Calculations on the molybdenum rhenium selenide MoReSe4 (P-6m2) with DFT (PBE) (remark: doubtful: it includes the strain energy of another functional's geometry) yield a ΔHf of -0.4 eV per atom.
Calculations on Cu3Au-type La3In with PET-OMat-S (machine-learned potential) yield a volume of 33 Å³ per atom. In experiments on it, the volume is 32.88 Å³/atom (diffraction).